DFT results

Within hybrid DFT (HSE06), Sr3Al2As3P in C2 is found to have a calculated bandgap of 1.87 eV. Within DFT-LDA, Fe₅Al₃ in #229 is found to have a net magnetic moment μ of 0.51 μB/atom. Li₄RaSb₂ in #166 ((0001) biaxial strain, ε = -0.5%) was studied in DFT (r2SCAN), where its average volume per atom equals 25.6 Å³ per atom. Within DFT (r2SCAN), CsNa₂CuO₂ in #139 is found to have a me* of 0.54 m_e. Within DFT (r2SCAN), Cu3Ni in P63/mmc (on the lattice of Cu3Al) is found to have a mean nearest-neighbor separation of 2.559 angstrom and an avg. NN distance at the Ni site (12 neighbors) of 2.571 angstrom. Within hybrid DFT (HSE06), Pb₄SnTe₅ in #71 is found to have an average volume per atom of 34.1 Å³ per atom. A15 V₃Ge was studied in DFT (r2SCAN), where its unit-cell edge length a equals 4.736 angstrom, its volumetric mass density equals 7.046 g cm⁻³, its mean nearest-neighbor separation equals 2.438 angstrom, its shortest Ge–X distance (X in the first shell) equals 2.648 angstrom and its distance from Ge to its farthest first-shell neighbor equals 2.648 angstrom. Measurements on it find a = 4.77 Å (powder). Within DFT (r2SCAN), La₂Ge₂Se in #166 (at 8 gigapascals) (remark: without LO-TO splitting) is found to have a top zone-centre optical mode of 217 cm^-1. Within DFT (r2SCAN), Sr₂WO₅ in #15 ((001) biaxial strain, ε = +2.4%) is found to have an average volume per atom of 15.2 Å³ per atom. BaMgAl in #139 was studied in HSEsol, where its average volume per atom equals 31.1 Å³ per atom. PbSn2S3 in P-3m1 was studied in DFT (r2SCAN), where its lowest Γ-point phonon frequency excluding acoustic modes (imaginary reported as negative) equals -63.50 cm^-1. Within revPBE0, SnBr₂I₂ in #15 (at 3 gigapascals) is found to have a calculated bandgap of 3.41 eV. AlPS3 in C2/m was studied in rVV10, where its average volume per atom equals 22.5 Å³ per atom. HfRu₃B in #221 was studied in AM05, where its formation energy from the elements equals -0.47 eV/atom. Within MACE-MPA-0 (machine-learned potential), Be2ZnCdSe4 in Pc is found to have a formation energy from the elements of -0.71 eV/atom. Within hybrid DFT (HSE06), TiWN₂ in #141 is found to have a calculated bandgap of 0.00 eV. Within PET-OMat-S (machine-learned potential), Al₅N₂As₃ in #160 (at 3 gigapascals) (remark: without LO-TO splitting) is found to have a top zone-centre optical mode of 696 cm^-1. Within PET-MAD-S 1.6 (machine-learned potential), BaW₂O₆ in #12 is found to have an average volume per atom of 15.2 Å³ per atom. Within hybrid DFT (HSE06), TiNb2RuN2 in Imm2 is found to have an average volume per atom of 12.2 Å³ per atom. Within SevenNet-0 (machine-learned potential), Ca2Zn3La in P4/mmm is found to have a lowest Γ-point phonon frequency excluding acoustic modes (imaginary reported as negative) of 54.47 cm^-1. Au₃Hg₂In₃Te₈ in #81 was studied in DFT (PBEsol) (remark: without LO-TO splitting), where its top zone-centre optical mode equals 164 cm^-1. Within DFT (r2SCAN), ordered HgSe₀.₅S₀.₅ in #65 is found to have an average volume per atom of 29.2 Å³ per atom. Within PET-MAD-S 1.6 (machine-learned potential), Fr₂MgZnI₆ in #164 is found to have a formation energy from the elements of -1.43 eV/atom. Within PBEsol+D3(BJ), BeMg₃Se₄ in #121 is found to have a me* of 0.19 m_e. GaAl₂N₃ in #164 (-1% strain applied along the [112̄0] axis) was studied in B1WC, where its calculated bandgap equals 4.21 eV. As measured, GaAl2N3 (alloy, P63mc) has a band gap of 4.87 eV (film, optical transmittance and reflectance). Within r²SCAN+D3(BJ), SbSeBr (antimony selenobromide) in #36 is found to have a unit-cell edge length a of 4.018 angstrom, a length of lattice vector b of 6.958 angstrom, a lattice parameter c of 12.84 angstrom, a volumetric mass density of 5.191 g cm⁻³, a mean nearest-neighbor separation of 2.853 angstrom and a mean bond length at the Br site for 3-fold coordination of 3.011 angstrom. Measurements on SbSeBr (Pnma) find a density of 5.57 g/cm³ (298 K, X-ray). Within DFT-LDA, NbRuIrMo in #47 is found to have a density of states within about 0.2 eV of the Fermi energy of 0.981 states/eV per atom and a Fermi-surface average of vF of 5.481 10⁵ m/s. Ti₂Ta₂Cr in #2 was studied in HSE12s, where its calculated bandgap equals 0.00 eV. Within MACE-MPA-0 (machine-learned potential), ScPtGa in #194 is found to have an average volume per atom of 17.3 Å³ per atom. AgZn₂AlTe₄ in #121 was studied in DFT (PBEsol) (remark: without LO-TO splitting), where its top zone-centre optical mode equals 309 cm^-1. ordered Ga₀.₄Al₀.₆As in #8 was studied in SevenNet-0 (machine-learned potential), where its average volume per atom equals 23.6 Å³ per atom. Within DFT (r2SCAN), SrIrFeGe₂ in #22 is found to have an average volume per atom of 18.9 Å³ per atom.